DFT results

| formula | symmetry | system | method | remark | result | experimental value |
|---|---|---|---|---|---|---|
| tetragonal Mn2AuGa | P4/mmm | - | DFT-PBEsol | - | formation energy -0.01 eV per atom | - |
| GeS2 | I-42d | - | PET-OMat-S+D3(BJ) (machine-learned potential) | doubtful: it relaxed to a cell whose proportions differ from the given one's by over 8% | volume 22.8 Å³ per atom | volume 22.88 Å³/atom (diffraction) |
| monoclinic LuScSi2O7 | C2 | at 4 GPa | SevenNet-0+D3(BJ) (machine-learned potential) | - | volume 11.7 Å³ per atom | - |
| orthorhombic GeHfO3 | Amm2 | - | HSEsol | - | calculated smallest direct gap 4.195 eV | - |
| monoclinic Cu2In2Se3S | C2 | +0.8% uniaxial strain along [010] | WC | - | volume 23.8 Å³ per atom | - |
| tetragonal Ba3VO4F | I4/mcm | - | PBE+U | - | net magnetic moment 0.22 μB per atom | - |
| hexagonal CaCuP | P6_3/mmc | -0.75% biaxial strain in the (0001) plane | DFT-r2SCAN | - | energy relative to the unstrained cell 1.574 meV/atom; mean in-plane stress, positive in tension -1.628 GPa | - |
| Ni2AgSn | Fm-3m | - | DFT-PBEsol | - | lowest optical phonon at the zone centre (negative if imaginary) 148.7 cm⁻¹ | - |